In experiments on unstrained AlN (P63mc), the volume is 10.43 Å³/atom (diffraction). With PET-MAD-S 1.6 (machine-learned potential), we obtain for wurtzite AlN (#186) (+1% biaxial strain in the (10-10) plane) a volume of 10.6 Å³ per atom.
With MACE-MPA-0 (machine-learned potential), we obtain for VAlNAs (#156) (remark: doubtful: it relaxed to a cell whose proportions differ from the given one's by over 8%) a volume of 15.5 Å³ per atom.
Calculations on InAlO$_3$ (#160) (+1.2% biaxial strain in the (0001) plane) with MACE-MPA-0 (machine-learned potential) yield a volume of 11.4 Å³ per atom.
Experiment gives unstrained ZrAg (P4/nmm) a volume of 19.85 Å³/atom (diffraction). Calculations on γ-CuTi-type ZrAg (+1.2% uniaxial strain along [110]) with GGA-PBEsol yield a volume of 19.5 Å³ per atom.
With MACE-MPA-0 (machine-learned potential), we obtain for InGaNAs (Pmm2) (remark: doubtful: it relaxed to a cell whose proportions differ from the given one's by over 8%) a volume of 19.0 Å³ per atom.
Calculations on zinc-blende AlP (#216) (+0.5% biaxial strain in the (001) plane) with PBE+D3 yield a volume of 20.6 Å³ per atom.
With GGA-PBE, we obtain for TiAl (I41/amd) a volume of 16.4 Å³ per atom.
With RPBE, we obtain for Mg$_4$TlAg$_3$ (#229) a volume of 20.8 Å³ per atom.